Q: What does HSE06 give for YRuGa in P-62m?
A: The cell volume per atom is 18.4 Å³/atom.

Task: estimate the HSE06 result for MgLa3N in Pm-3m.
Answer: cell volume per atom 27.8 Å³/atom

Q: What does HISS+SOC give for Au2HgSiS4 in I-42m?
A: The cell volume per atom is 21.6 Å³/atom.

Task: estimate the SevenNet-0 (machine-learned potential) result for Al2ZnGeO6 in R3.
Answer: cell volume per atom 9.4 Å³/atom

Task: estimate the HISS result for CaRuCu2 in R3m.
Answer: cell volume per atom 19.0 Å³/atom

Q: What does GFN1-xTB (tight binding) give for Co3PdSi4 in R3?
A: The cell volume per atom is 12.3 Å³/atom.

Task: estimate the PBEsol result for Ba2CuO4 in I4/mmm.
Answer: cell volume per atom 14.4 Å³/atom

Q: What does PBEsol give for Ca2La4Sn2CN in I4/mmm?
A: The cell volume per atom is 25.6 Å³/atom.

Task: estimate the HSE06 result for AgPS in Pnma ((001) in-plane biaxial strain of +1.2%).
Answer: cell volume per atom 21.3 Å³/atom

Task: estimate the PET-MAD-S 1.6 (machine-learned potential) result for Sn2GeSiO8 in C2/m.
Answer: cell volume per atom 10.3 Å³/atom

Q: What does MACE-MPA-0 (machine-learned potential) give for CsRbThSrS4 in P2/m?
A: The cell volume per atom is 32.2 Å³/atom.

Task: estimate the HISS result for V2W in I4/mmm.
Answer: cell volume per atom 13.8 Å³/atom

Task: estimate the HSE06 result for SnGeSiO6 in P312.
Answer: cell volume per atom 9.5 Å³/atom

Task: estimate the MACE-MPA-0 (machine-learned potential) result for TaAgAl in Imma.
Answer: cell volume per atom 16.4 Å³/atom

Q: What does PET-OMat-S (machine-learned potential) give for Mg2Hg2Zn3Te7 in R3m?
A: The cell volume per atom is 33.0 Å³/atom.

Task: estimate the r²SCAN result for Ti2RuSi2 in Immm.
Answer: cell volume per atom 14.7 Å³/atom

Q: What does r2SCAN-L give for Hf3C2N in I4/mmm?
A: The cell volume per atom is 12.2 Å³/atom.

Task: estimate the r²SCAN result for CrVO4-type indium orthophosphate.
Answer: cell volume per atom 12.2 Å³/atom
When it is measured, the volume is 11.75 Å³/atom (diffraction).

Q: What does r²SCAN give for LaLuCu2O2Te2 in P4mm?
A: The cell volume per atom is 19.2 Å³/atom.

Q: What does PET-MAD-S 1.6+D3(BJ) (machine-learned potential) give for KMg4Sb3 in R-3m?
A: The cell volume per atom is 29.4 Å³/atom.

Q: What does MS2 give for HfCr2 in Fd-3m?
A: The cell volume per atom is 14.5 Å³/atom.

Task: estimate the LDA result for CdI2-type hafnium(IV) selenide (uniaxial strain ε = -0.8% along [11-20]).
Answer: cell volume per atom 23.0 Å³/atom

Q: What does PBEsol give for GeSi3 in Pmma (uniaxial strain ε = -1% along [100])?
A: The cell volume per atom is 20.5 Å³/atom.

Q: What does r²SCAN give for MgCdSnSe2S in Cm?
A: The cell volume per atom is 22.8 Å³/atom.

Q: What does MACE-MPA-0 (machine-learned potential) give for Mo2RuAl in Immm?
A: The cell volume per atom is 14.8 Å³/atom.

Q: What does LDA give for ZnCd3STe3 in P3m1?
A: The cell volume per atom is 29.7 Å³/atom.

Task: estimate the PBEsol result for In4GaP5 in I-4.
Answer: cell volume per atom 24.2 Å³/atom

Q: What does PBEsol give for AgAl4Si in R-3m?
A: The cell volume per atom is 18.1 Å³/atom.

Q: What does LDA give for Al5As3Se3 in Pmm2?
A: The cell volume per atom is 23.2 Å³/atom.

Q: What does HSE06 give for TiIr in Cmcm?
A: The cell volume per atom is 14.7 Å³/atom.
Measurements on TiIr (P4/mmm) find a volume of 15.21 Å³/atom (diffraction).

Q: What does LDA give for ZrSn2C3 in Imm2?
A: The cell volume per atom is 15.6 Å³/atom.

Task: estimate the OFR2 result for Ba2InAsO6 in Fm-3m.
Answer: cell volume per atom 13.1 Å³/atom